SrCu2B2O6 (I4/mcm) by mBJ (remark: not the ground state) => calculated band gap 2.82 eV
tetragonal Sr2AlBiO6 (No. 123), on the lattice of Sr2AlTaO6 by r²SCAN (remark: doubtful: the gap is so narrow that the bands may be crossed or inverted) => calculated band gap 0.04 eV
orthorhombic HfTi3N4 (No. 65), +0.75% shear strain between [100] and [010] by DFT-LDA => calculated band gap 0.00 eV
rhombohedral ScAlSb2 (No. 160) by HSE => calculated band gap 1.47 eV
VMo3C2 (Pc), +1% biaxial strain in the (001) plane by GGA-PBEsol => calculated band gap 0.00 eV
tetragonal Mg2TlInH6 (No. 123), +2.4% biaxial strain in the (100) plane by HSE06@PBE => calculated band gap 0.56 eV
In2GaSe3, freestanding sheet, -1% uniaxial strain along a shortest lattice vector by HSE06@PBE => calculated band gap 2.49 eV
Sn2TeSSe2, freestanding sheet by HSEsol => calculated band gap 0.00 eV
monoclinic GeSi3 (No. 10), +1% uniaxial strain along [100] by DFT-LDA (remark: doubtful: the gap is so narrow that the bands may be crossed or inverted) => calculated band gap 0.13 eV
tetragonal CdZnS2 (No. 115), -1% uniaxial strain along [110] by GLLB-SC => calculated band gap 2.89 eV
PbSi2CGe2 (P3m1) by GGA-PBEsol => calculated band gap 0.00 eV
cubic Mg3ZnO4 (No. 221), +1.6% biaxial strain in the (001) plane by GW (G0W0@PBE) => calculated band gap 4.01 eV
BiTeCl (P63mc), -1% biaxial strain in the (0001) plane by GW (G0W0@LDA) => calculated band gap 1.86 eV [expt.: BiTeCl (P63mc): band gap 0.77 eV (an absorption edge that doping may raise slightly, at 5 K, by infrared transmission, on thin flakes)]
orthorhombic InGaAl3P5 (No. 44) by r²SCAN => calculated band gap 1.71 eV
orthorhombic MgGeO2 (No. 38) by GGA-PBE => calculated band gap 0.00 eV
fluorite CdF2 (Fm-3m), -1.5% uniaxial strain along [110] by WC => calculated band gap 2.94 eV [expt.: unstrained CdF2 (Fm-3m): band gap 8.0 eV (approximate value)]
Ti2GaAl (Pmm2), +3% uniaxial strain along [100] by DFT-LDA => calculated band gap 0.00 eV
hexagonal Fe3Sn (No. 194), spins ferromagnetic by DFT-LDA => calculated band gap 0.00 eV
Al2PSb (R3m) by HSE06@PBE => calculated band gap 1.03 eV
Mg3Hg3Zn2Se8 (Cmm2), on the lattice of Cd3Hg3Zn2Se8 by r²SCAN => calculated band gap 0.95 eV
monoclinic Hf3CN2 (No. 12) by GGA-PBE => calculated band gap 0.00 eV
tetragonal GeSc2Te4 (No. 119) by mBJ => calculated band gap 0.50 eV
monoclinic Ga3AlN4 (No. 8), +2% biaxial strain in the (001) plane by PBE0@PBE => calculated band gap 3.67 eV [expt.: Al0.25Ga0.75N (alloy): optical gap 4.2 eV (film, nanostructure, 10 K, approximate absorption edge, waveguide layer in GaN quantum dot heterostructure, photoluminescence excitation)]
tetragonal W3MoO12 (No. 75) by HSE06@PBE => calculated band gap 2.35 eV